Calculated properties

| Formula | Symmetry | Case | Functional | Remark | Result | lab value |
|---|---|---|---|---|---|---|
| BiSbTe3 | - | isolated sheet, ε_biax = +1.5% in plane | SevenNet-0 (machine-learned potential) | without LO-TO splitting | ω_max(Γ) 153 cm^-1 | - |
| Pb2SnTiO6 | P4mm | - | r²SCAN0 | - | computed Eg^dir 4.281 eV | - |
| NiCuAl2 | P4mm | on the lattice of PtCuAl2 | LDA (VWN) | - | electronic density of states near the Fermi level (within about 0.2 eV) 0.459 states/eV per atom; mean carrier speed at the Fermi energy 6.540 10⁵ m/s | - |
| alpha-MgCl2 | - | at a pressure of 2 GPa | PBE+D3(BJ) | - | static dielectric constant ε0 5.4 | - |
| ZnSnO2 | P4/nmm | - | DFT (LDA) | - | formation energy -1.46 eV per atom | - |
| ordered Sr0.5Ba0.5Hf0.5Ti0.5O3 | P4/mmm | - | DFT-r2SCAN | - | cell volume per atom 13.3 Å³ per atom | - |
| YAlO3 | Imma | -2.25% uniaxial strain along [100], other dimensions held | GLLB-SC | - | me* 0.81 m_e | - |
| NaCoO2 | Pmmn | - | mBJ | - | largest on-site spin moment 1.687 μB | - |
| Re | P63/mmc | +2% axial strain in the [0001] direction | PET-MAD-S 1.6 (machine-learned potential) | - | strain energy 8.626 meV atom⁻¹; uniaxial stress (tension positive) 9.443 GPa | - |
| BaCaTi2O6 | Amm2 | +1% biaxial strain in the (001) plane | PET-OMAD-S (machine-learned potential) | - | cell volume per atom 12.3 Å³ per atom | - |
| pre-perovskite PbTiO3 | I4/m | -2% axial strain in the [001] direction | DFT-PBE | - | strain averaged over the two transverse directions 0.990 % | - |
| PbZrO2Se | P4mm | (100) in-plane biaxial strain of +1% | DFT-PBE | - | computed Eg^dir 2.285 eV | - |
| ordered HfVSi1.5Ge0.5 | Pm | - | DFT-PBEsol | - | formation energy -0.52 eV per atom | - |
| GeBi2Ga2Te7 | P3m1 | - | r²SCAN+rVV10 | doubtful: two programs disagree under rev-vdW-DF2 | c lattice constant 23.92 Å | - |
| HfNbC2 | P4/mmm | (001) in-plane biaxial strain of +4.5% | DFT-r2SCAN | - | min. optical phonon freq. at Γ (imag. as negative) 150.1 cm^-1 | - |
| InGa2B2P5 | I-4m2 | +1% biaxial strain in the (001) plane | PET-OMAD-S (machine-learned potential) | - | cell volume per atom 17.4 Å³ per atom | - |
| 1T-HfSe2 | P-3m1 | (0001) in-plane biaxial strain of -3% | CHGNet 0.3.0+D3(BJ) (machine-learned potential) | - | cell volume per atom 23.3 Å³ per atom | - |
| Al2GaSb2As | P3m1 | - | PET-OMat-S (machine-learned potential) | - | elastic constant C44 26.71 GPa; Hill-averaged Poisson ratio 0.254; empirical Vickers hardness estimate 4.491 GPa; longitudinal wave speed cL in a polycrystal 4.554 km s⁻¹; polycrystalline shear wave velocity 2.616 km s⁻¹; Debye temperature from elastic constants 284.3 K | - |
| Ta2Si | Fm-3m | - | DFT-PBE | - | density ρ 11.72 g/cm^3; nearest-neighbor distance averaged over all atoms 2.618 Å; a 6.046 Å; mean distance between the tantalum site and the 3 closest atoms 2.618 Å | Ta2Si (C16, I4/mcm): density = 13.5 g/cm³ |
| Ta3Al5 | Pmmm | - | DFT-PBE | - | formation energy -0.22 eV per atom | - |
| Pt | Fm-3m | - | DFT-PBE | - | bulk elastic modulus 246 GPa | bulk modulus = 277 GPa (fcc) |
| RuCu2Al6 | I4/mmm | at a pressure of 1.5 GPa | vdW-DF-cx | - | electronic density of states near the Fermi level (within about 0.2 eV) 0.430 states/eV per atom | - |
| ordered Sr0.5Ca0.5O | R-3m | at a pressure of 4 GPa | rigid-ion Morse (force field) | - | modulus of rigidity (Hill average) 56.30 GPa; VRH Young's modulus 145.3 GPa; elastic constant C11 185.4 GPa; elastic constant C12 67.88 GPa; elastic constant C13 92.22 GPa; elastic constant C33 166.8 GPa | - |
| VTaO4 | Cmmm | (100) in-plane biaxial strain of -0.5% | DFT-PBE | - | a 6.629 Å; unit-cell edge length b 6.708 Å; c lattice constant 3.021 Å; density ρ 7.316 g/cm^3; nearest-neighbor distance averaged over all atoms 2.001 Å; min. V–1NN distance 2.004 Å | - |
| TaV2MoO6 | R3 | - | CHGNet 0.3.0 (machine-learned potential) | doubtful: it relaxed to a cell whose proportions differ from the given one's by over 8%; without LO-TO splitting | ω_max(Γ) 523 cm^-1 | - |
| Heusler TiFe2Sn | Fm-3m | -2.4% equibiaxial strain in (001), other strain components zero | DFT-PBEsol | - | electronic density of states near the Fermi level (within about 0.2 eV) 0.232 states/eV per atom; mean carrier speed at the Fermi energy 1.638 10⁵ m/s; strain energy 26.74 meV atom⁻¹; average in-plane stress (tensile positive) -13.32 GPa | - |
| In4N3Sb | Pmm2 | - | SevenNet-0 (machine-learned potential) | - | formation energy 0.19 eV per atom | - |
| NbWTi2O8 | P2/m | +2% equibiaxial strain in (010), other strain components zero | PET-OMAD-S (machine-learned potential) | - | strain energy 12.96 meV atom⁻¹; average in-plane stress (tensile positive) 9.171 GPa | - |
| SmTe | P63/mmc | hexagonal wurtzite as starting point | DFT (LDA) | - | net magnetic moment μ 2.99 μ_B/atom | - |
| θ-Al2O3 | - | (001) in-plane biaxial strain of +3% | DFT-PBE | - | a 12.29 Å; unit-cell edge length b 3.029 Å; c lattice constant 5.608 Å; density ρ 3.351 g/cm^3; nearest-neighbor distance averaged over all atoms 1.817 Å; min. O–1NN distance 1.773 Å | Al2O3 (C2/m): a = 11.795, b = 2.91, c = 5.621 Å (powder, diffraction structure refinement, on the paper's own axes); unstrained Al2O3 (θ, C2/m): density = 3600 kg/m³ (approximate value) |
| CsCl-type RhAl | - | - | DFT-PBE | - | electronic density of states near the Fermi level (within about 0.2 eV) 0.262 states/eV per atom; modulus of rigidity (Hill average) 89.34 GPa; VRH Young's modulus 232.4 GPa; elastic constant C11 283.0 GPa; elastic constant C12 149.8 GPa; elastic constant C44 108.7 GPa | - |
| KSbP2O8 | R-3 | - | DFT-PBE | - | cell volume per atom 14.8 Å³ per atom | - |